| Formula | Space group | Functional | V/N [A^3/atom] | experiment |
|---|---|---|---|---|
| CeTaO4 | P2/c | DFT-PBE | 13.7 | CeTaO4 (P21/c): volume = 13.36 Å³/atom (diffraction) |
| orthorhombic Ag2Cl5Cs2K | Immm, #71 | DFT-HSE06 | 33.3 | - |
| tetragonal Ge4La3Pt4 | P-4m2, #115 | DFT-r2SCAN | 21.4 | - |
| monoclinic Mn6O9Y2 | C2/m, #12 | DFT-r2SCAN | 12.5 | - |